DFT results

crystal; symmetry; system; observed; functional; remark; result
MgVO3; Cmcm; ε_biax = -2% in the (010) plane; -; DSH; -; net spin moment 0.20 μB per atom
TiMoCN; R3m; at 9 GPa; -; DFT (LDA); -; "electronic DOS in a window of about ±0.2 eV centered on the Fermi energy 0.380 states/eV per atom; average electron speed at the Fermi level 5.510 10⁵ m/s"
Sr4Hf3RuO12; P4/mmm; -; -; SevenNet-0 (machine-learned potential); without LO-TO splitting; highest Γ-point phonon frequency 758 cm-1
CaPdGa; P21/c; ε_biax = +3% in the (100) plane; -; DFT-HSE06; -; calculated bandgap 0.00 eV
Co11Si5; Pm-3m; -; -; HISS; -; calculated bandgap 0.00 eV
Y3Pt4As4; Immm; -; -; r2SCAN+rVV10; -; cell volume per atom 19.5 Å^3/atom
Ca4Mn3Zn; Pmm2; P = 1.5 GPa; -; MACE-MPA-0 (machine-learned potential); doubtful: it relaxed to a cell whose proportions differ from the given one's by over 8%; cell volume per atom 24.7 Å^3/atom
ZrTiV3Co; R3m; -; -; PET-OMat-S (machine-learned potential); -; heat of formation -0.14 eV atom⁻¹
Mg2BeCd3Te6; P3m1; -1.5% biaxial strain in the (0001) plane; -; DFT-PBEsol; -; CBM effective mass 0.11 m0
V6MnCo; Cmmm; atomic ordering with Cmmm symmetry; -; MACE-MPA-0 (machine-learned potential); -; B0 205 GPa
TiVCr2N4; Pmmm; at 6 GPa; -; DFT-r2SCAN; -; net spin moment 0.87 μB per atom
Cu2BiSbS2H4; Amm2; -; -; DFT (LDA); -; electronic DOS in a window of about ±0.2 eV centered on the Fermi energy 0.055 states/eV per atom
PbHg4SSe4; R3m; -; -; DFT-HSE06; -; calculated bandgap 0.00 eV
TiNb2Pb; P42/mmc; -; -; DFT-r2SCAN; -; cell volume per atom 19.0 Å^3/atom
Sc2TiNbGe2; P-4m2; -; -; DFT-PBEsol; -; calculated bandgap 0.00 eV
Sr2CoPO6; Fm-3m; -; -; DFT-PBEsol; without LO-TO splitting; highest Γ-point phonon frequency 762 cm-1
Ca2PtAu; Amm2; ε = +2.4% along [100], all other strain components zero; -; r2SCAN+SOC; -; "electronic DOS in a window of about ±0.2 eV centered on the Fermi energy 0.353 states/eV per atom; average electron speed at the Fermi level 6.655 10⁵ m/s; total energy per atom referenced to zero strain 3.736 meV per atom; σ_uniaxial (tensile > 0) 2.131 GPa"
monostrontium ruthenate; P63mc; -; SrRuO3 (Pnma): volume 12.08 Å³/atom (diffraction); DFT-PBEsol; -; cell volume per atom 13.3 Å^3/atom
CSi5; C222; ε_biax = +4.5% in the (010) plane; -; Tersoff (force field); -; cell volume per atom 16.7 Å^3/atom
Ta6S; P-1; -; "a = 5.243 Å (diffraction, on the paper's own axes); Ta6S (C2/c): density 15.21 g/cm³ (directly measured density)"; DFT-r2SCAN; -; "a-axis length 5.246 Å; cell length b 7.548 Å; c 7.548 Å; crystal density 15.17 g/cm3; average distance from each atom to its closest neighbor 2.504 Å"
WCo4Ir4; Cm; -; -; DFT-HSE06; -; net spin moment 0.93 μB per atom
In4Ga3AlAs8; P-4m2; -; -; DFT-r2SCAN; -; cell volume per atom 25.5 Å^3/atom
Sr2CdZnO2Se2; P3m1; -; -; DFT-HSE06; -; cell volume per atom 22.0 Å^3/atom
Cr3Mg4Al4; Cm; -; -; BEEF-vdW; -; "electronic DOS in a window of about ±0.4 eV centered on the Fermi energy 0.466 states/eV per atom; spin polarization ratio near the Fermi energy -21.56 %; highest spin magnetic moment among all atomic sites 3.436 μB"